{"formula": "Sc5InAlN7", "sg": "R3m", "xc": "DFT (PBEsol)", "elastic Debye temperature [K]": 782.7}
{"formula": "MgGe2I6", "sg": "C2/m", "xc": "SCAN+rVV10", "volume [Å³ per atom]": 35.5}
{"formula": "MgLuNO", "sg": "Pmma", "xc": "DFT (PBEsol)", "transverse speed of sound in a polycrystal [km/s]": 2.807, "elastic Debye temperature [K]": 393.1}
{"formula": "bismuthinite (bismuth trisulfide)", "sg": "Pnma", "case": "uniaxial strain ε = -1.6% along [001]", "xc": "PET-OMat-S+D3(BJ) (machine-learned potential)", "remark": "without LO-TO splitting", "highest zone-center phonon frequency [cm⁻¹]": 296}
{"formula": "PtAlSi", "sg": "F-43m", "xc": "HSE06 hybrid DFT", "bulk modulus [GPa]": 165}
{"formula": "Y2PtCu", "sg": "Amm2", "xc": "DFT (PBEsol)", "density [g/cm³]": 8.553, "mean distance to the nearest neighbour [Å]": 2.806, "lattice constant a [Å]": 4.372, "lattice constant b [Å]": 3.762, "lattice constant c [Å]": 10.30, "mean distance from the Y site to its 7 nearest neighbours [Å]": 2.939}
{"formula": "SrZrAs2O8", "sg": "C2/m", "xc": "r2SCAN meta-GGA", "remark": "doubtful: two programs disagree under PBEsol", "mean distance from As to its 4 nearest neighbours [Å]": 1.686}
{"formula": "scheelite-type calcium molybdenum oxide", "case": "biaxial ε∥ = +1%, (001) plane", "xc": "HSE06 hybrid DFT", "computed band gap [eV]": 4.89, "observed": "unstrained CaMoO4 (I41/a): band gap 3.87 eV (powder, optical band gap)"}
{"formula": "CsRbK2ZnSb2", "sg": "R3m", "xc": "r2SCAN meta-GGA", "formation energy [eV per atom]": -0.56}
{"formula": "BaSbAsO6", "sg": "P312", "xc": "r2SCAN meta-GGA", "volume [Å³ per atom]": 14.7}
{"formula": "CuMg2AlTe4", "sg": "I-42m", "xc": "DFT (PBEsol)", "bulk modulus [GPa]": 45}
{"formula": "SrSb2Sc2O7", "sg": "R32", "xc": "r²SCAN+D3(BJ)", "lowest optical phonon at the zone centre (negative if imaginary) [cm⁻¹]": 32.85, "mean electronic relative permittivity": 3.475, "long-wavelength refractive index (mean over directions)": 1.864, "birefringence (extraordinary less ordinary index)": -0.115}
{"formula": "YZr2Rh3", "sg": "P4/mmm", "xc": "HSE06 hybrid DFT", "lowest optical phonon at the zone centre (negative if imaginary) [cm⁻¹]": 54.14}
{"formula": "Y4Ti4Si3Ge", "sg": "I4mm", "xc": "MACE-MPA-0 (machine-learned potential)", "shear modulus (Hill average) [GPa]": 53.68, "Young's modulus (Hill average) [GPa]": 132.8, "highest zone-centre vibration of the computed cell [cm⁻¹]": 284.0, "energy of mixing from YTiGe and YTiSi in the P4/nmm structure [meV/atom]": 0.361, "Poisson's ratio (Hill average)": 0.237, "longitudinal speed of sound in a polycrystal [km/s]": 5.715}
{"formula": "Ta2AuSi", "sg": "P4/mmm", "xc": "DFT-LDA", "volume [Å³ per atom]": 15.5}
{"formula": "α-Ta2C", "sg": "P-3m1", "case": "+3.6% shear strain between [11-20] and [1-100]", "xc": "rSCAN", "density of states within about 0.2 eV of the Fermi level [states/eV per atom]": 0.230}
{"formula": "Hf2Au3Ag", "sg": "P4mm", "xc": "r2SCAN meta-GGA", "remark": "without LO-TO splitting", "highest zone-center phonon frequency [cm⁻¹]": 161}
{"formula": "YHfNb2Ge2", "sg": "P4mm", "xc": "PET-MAD-S 1.6 (machine-learned potential)", "lowest optical phonon at the zone centre (negative if imaginary) [cm⁻¹]": 100.7}
{"formula": "ScCoFeGe2", "sg": "I-4m2", "xc": "MACE-MPA-0 (machine-learned potential)", "remark": "without LO-TO splitting", "highest zone-center phonon frequency [cm⁻¹]": 273}
{"formula": "Fr2RbK3H6", "sg": "Cm", "xc": "r2SCAN meta-GGA", "remark": "doubtful", "mean electron effective mass [electron masses]": 0.45}
{"formula": "RbGaTe2", "sg": "I4/mcm", "xc": "HSE06 hybrid DFT", "remark": "without LO-TO splitting", "highest zone-center phonon frequency [cm⁻¹]": 229}
{"formula": "Bi5SbWO12", "sg": "P1", "case": "+4.5% biaxial strain in (010), no Poisson relaxation", "xc": "mTASK", "computed band gap [eV]": 3.42}
{"formula": "MgZn4S4Se", "sg": "R3m", "xc": "DFT (PBEsol)", "lowest optical phonon at the zone centre (negative if imaginary) [cm⁻¹]": 39.93, "mean electronic relative permittivity": 5.876, "mean lattice thermal conductivity at 300 K [W/(m K)]": 12.14, "lattice thermal conductivity across the c axis at 300 K [W/(m K)]": 13.92, "mean lattice thermal conductivity at 300 K with a single isotope of each element [W/(m K)]": 12.96, "long-wavelength refractive index (mean over directions)": 2.424}
{"formula": "ZrAu4", "sg": "I4/m", "xc": "DFT (PBEsol)", "elastic constant C33 [GPa]": 203.7, "elastic constant C44 [GPa]": 65.80, "Poisson's ratio (Hill average)": 0.382, "longitudinal speed of sound in a polycrystal [km/s]": 3.720, "transverse speed of sound in a polycrystal [km/s]": 1.625, "elastic Debye temperature [K]": 210.3}